Simulation summary

When CdHg2Be2Te5 in R3m, rhombohedral is calculated with HSE06, the calculated min. direct gap is 0.893 eV.
We ran LDA on HfZr2S6 in P-31m, trigonal (remark: doubtful: it includes the strain energy of another functional's geometry) and found that its ΔEf is -1.68 eV atom⁻¹.
We ran r2SCAN on GaSiO3 in P-31m, trigonal (+1.5% [0001]/[11-20] shear strain) (remark: without LO-TO splitting) and found that its ω_max(Γ) is 829 1/cm.
When In4GaN5 in Imm2 is calculated with SOGGA11 (remark: without LO-TO splitting), the ω_max(Γ) is 618 1/cm.
When Zn2TeSe in Cm, monoclinic ((001) biaxial strain, ε = +2.4%) is calculated with PBEsol, the E_strained − E_unstrained is 3.485 meV/atom and the mean in-plane stress σ∥ (positive = tensile) is 0.767 GPa.
When Ta2WMo in Fm-3m is calculated with RPA@r2SCAN, the ΔEf is -0.15 eV atom⁻¹.
When WNi2 in Immm, orthorhombic is calculated with PBEsol, the volume is 12.0 Å3/atom.
We ran mBEEF on NbCu in P4/mmm, tetragonal and found that its average DOS within approximately ±0.2 eV of the Fermi level is 0.768 states/eV per atom and its mean Fermi speed is 5.778 10⁵ m/s.
We ran DD-RSH-CAM+SOC on AsScSeTe2 in R-3m, rhombohedral and found that its calculated VBM–CBM gap is 0.28 eV.
We ran HSE03 on Mg5S4Se in R3m, rhombohedral and found that its volume is 23.4 Å3/atom.
We ran PBEsol on LaAuZn2Ge in I4mm, tetragonal (remark: without LO-TO splitting) and found that its ω_max(Γ) is 207 1/cm.
When B20 CrSi is calculated with PBEsol, the bulk modulus B0 is 222 GPa.
When Sr2NiCuP2 in P-6m2 is calculated with HSE06 (remark: without LO-TO splitting), the ω_max(Γ) is 288 1/cm.
We ran AK13 on InScAl3N5 in R3m, rhombohedral ([0001] axis strained uniaxially by +2.4%) and found that its average ε∞ is 5.102 and its directionally averaged long-wavelength refractive index is 2.259.
We ran r2SCAN on BaAuSn in Imm2, orthorhombic and found that its electron-phonon coupling strength λ is 0.292 and its electronic mean free path ℓ at 300 K is 13.00 nm.
We ran PBEsol on Al7P2Sb5 in R3m, rhombohedral (remark: doubtful: the gap is so narrow that the bands may be inverted) and found that its average electron effective mass is 0.14 m₀.
When Sc2AlN3 in I4/mmm (at 1.5 GPa) is calculated with GAM, the volume is 10.7 Å3/atom.
We ran PBEsol on Co2NbSi2 in I4/mmm, tetragonal and found that its average DOS within approximately ±0.2 eV of the Fermi level is 0.490 states/eV per atom.
As measured, ScNi (Pm-3m) has a volume of 15.94 Å³/atom (diffraction). When ScNi in R-3m, rhombohedral is calculated with PBEsol, the volume is 15.2 Å3/atom.
Experimentally, unstrained ZnGeN2 (Pna21) has a volume of 11.40 Å³/atom (diffraction). We ran MACE-MPA-0 (machine-learned potential) on orthorhombic ZnGeN2 ((001) biaxial strain, ε = +2.25%) and found that its volume is 12.2 Å3/atom.
When BaAg2P4 in Fddd is calculated with r2SCAN, the ΔEf is -0.37 eV atom⁻¹.
We ran HSE06 on Cu2AgB in R3m, rhombohedral and found that its calculated VBM–CBM gap is 0.00 eV.
We ran r2SCAN on TiIrAs in P-62m, hexagonal and found that its average DOS within approximately ±0.2 eV of the Fermi level is 0.716 states/eV per atom.
When ZrTi2AgN in P4/mmm, tetragonal ([110] axis strained uniaxially by -1%) is calculated with r2SCAN (remark: without LO-TO splitting), the ω_max(Γ) is 623 1/cm.
We ran HSE06 on Gd3AlC in Pm-3m, cubic ((001) plane strained biaxially by -3.6%, remaining dimensions unchanged) and found that its net spin moment is 4.24 μB per atom.
We ran r2SCAN on Ta3W4Mo in Pmm2, orthorhombic and found that its length of lattice vector a is 5.132 Å, its unit-cell edge length b is 5.158 Å, its lattice parameter c is 5.096 Å, its ρ is 16.92 g/cm³ and its mean nearest-neighbour (NN) spacing is 2.625 Å.
When ScSbS2F2 in Pmn21 is calculated with r2SCAN+D3(BJ), the lowest Γ-point phonon frequency excluding acoustic modes (imaginary reported as negative) is 35.65 1/cm.
When AuLiCu2 in P4/mmm, tetragonal is calculated with r2SCAN, the ρ0λ within the basal plane is 9.761 10⁻¹⁶ Ω m² and the ρ × λ parallel to the c axis is 8.676 10⁻¹⁶ Ω m².
We ran HSE06 on LaRh2Zn4 in I4/mmm, tetragonal and found that its bulk modulus B0 is 117 GPa.
We ran GFN1-xTB (tight binding) on In3Ga2Tl2P7 in R3m, rhombohedral and found that its lowest Γ-point phonon frequency excluding acoustic modes (imaginary reported as negative) is 26.12 1/cm.
We ran PBEsol on MgCdZn3Se5 in R3m, rhombohedral and found that its volume is 24.2 Å3/atom.
When NbZr2C in Cmcm, orthorhombic ((010) plane strained biaxially by +3%, remaining dimensions unchanged) is calculated with HSE06 (remark: without LO-TO splitting), the ω_max(Γ) is 470 1/cm.